r2SCAN gives ScInTeSe (space group Pm) (1/1 superlattice) a density of states within about 0.4 eV of the Fermi level of 0.475 states/eV per atom.
MACE-MPA-0 (machine-learned potential) predicts that Ti3V3MoFe (space group R-3) (2/2 superlattice) (remark: doubtful: it relaxed to a cell whose proportions differ from the given one's by over 8%) has a bulk modulus of 117 GPa.
r2SCAN+D3(BJ) predicts that TiBrClI2 (space group Cmmm) (1/1 superlattice) has a volume of 31 Å³ per atom.
LDA gives MnCoRu4Sb2 (space group P4/mmm) (1/1 superlattice) a density of states within about 0.4 eV of the Fermi level of 1.133 states/eV per atom, a spin polarisation near the Fermi level of -15.74 % and a largest spin moment on one atom of 3.107 μB.
PET-OMat-S (machine-learned potential) predicts that NbVRu3Ge2 (space group R3m) (1/1 superlattice) has a shear modulus (Hill average) of 84.43 GPa, a Young's modulus (Hill average) of 223.1 GPa, an elastic constant C11 of 325.9 GPa, an elastic constant C12 of 154.3 GPa, an elastic constant C13 of 147.2 GPa and an elastic constant C33 of 320.6 GPa.
r2SCAN+D3(BJ) gives 4Hb-tantalum disulphide a volume of 19 Å³ per atom. In experiments on TaS2 (Fmm2), the volume is 35.06 Å³/atom (diffraction).
HSE12 predicts that BaSrMgZnN (space group Pmmm) (1/1 superlattice) has a volume of 26 Å³ per atom.
GLLB-SC predicts that CaMgSbH (space group P-6m2) has a hole mass (harmonic mean over directions) of 0.605 m_e.